Compound	Space group	System	Theory	Remark	Atomic volume [Å³/atom]	experiment
Ag2ClI	P3m1	-	PET-OMAD-S (machine-learned potential)	-	29.5	-
MgCd2ZnTe4	R3m, #160	ordered R3m structure with 10% unlike-atom pairs	PET-OMat-S (machine-learned potential)	-	34.2	-
Cd2PbSiAs4	I-42m	-	r²SCAN	-	26.9	-
TlHCl2	P2_1/m, #11	-	BEEF-vdW	doubtful: it relaxed to a cell whose proportions differ from the given one's by over 8%	30.8	-
TiTaRu3Al3	Pmm2, #25	-	OFR2	-	14.6	-
Co6TaSi4	P-6m2, #187	-	PET-OMat-S (machine-learned potential)	-	11.7	-
NaLi3Au4Br8	R-3m, #166	under biaxial strain of +2.4% in the (0001) plane	GGA-PBEsol	-	28.8	-
V3NbFe2	P4/mmm, #123	-	GGA-PBEsol	-	12.8	-
Nb5MoCo4	P4/mmm, #123	under biaxial strain of -0.5% in the (001) plane	PET-OMat-S (machine-learned potential)	doubtful: it relaxed to a cell whose proportions differ from the given one's by over 8%	15.2	-
SnGe2SSe5	Cm	+1.6% biaxial strain in the (001) plane	HSE06+D3	-	24.4	-
InGa2TeSe2	P3m1, #156	-	r2SCAN+D3(BJ)	-	28.1	-
In3GaSe4	R3m, #160	under biaxial strain of +2% in the (0001) plane	rev-vdW-DF2	-	29.3	-
Ba4As2S	Fd-3m, #227	-	PBE0	-	44.0	-
CsInCdCl6	P312, #149	-	PBEsol+D3(BJ)	-	31.5	-
Rh4BiP3S4	R3	-	GGA-PBEsol	-	16.0	-
TiAl5TaFe2	Cm, #8	-	r²SCAN	-	14.7	-
Zr2Ti2MoC4	Cm	-1.5% biaxial strain in the (001) plane	r²SCAN	-	12.3	-
TaCo3	R-3m, #166	-	r²SCAN	-	11.7	volume 12.21 Å³/atom (diffraction)
Cs4Ag2PAs	Amm2, #38	under biaxial strain of +0.8% in the (100) plane	GGA-PBEsol	-	34.5	-
Pb3SnS4	Pmm2, #25	[010] axis strained uniaxially by -2.4%	rev-vdW-DF2	-	25.9	-
Sb2AlNAs2	P-3m1, #164	-	OFR2	-	18.8	-
RuAl3	P63/mmc	-	SevenNet-l3i5 (machine-learned potential)	-	15.5	-
Au7Ag2	P-31m, #162	-	GGA-PBEsol	-	16.9	-
CaRhCoP2	I-4m2, #119	under biaxial strain of -0.75% in the (100) plane	PET-OMat-S (machine-learned potential)	-	14.9	-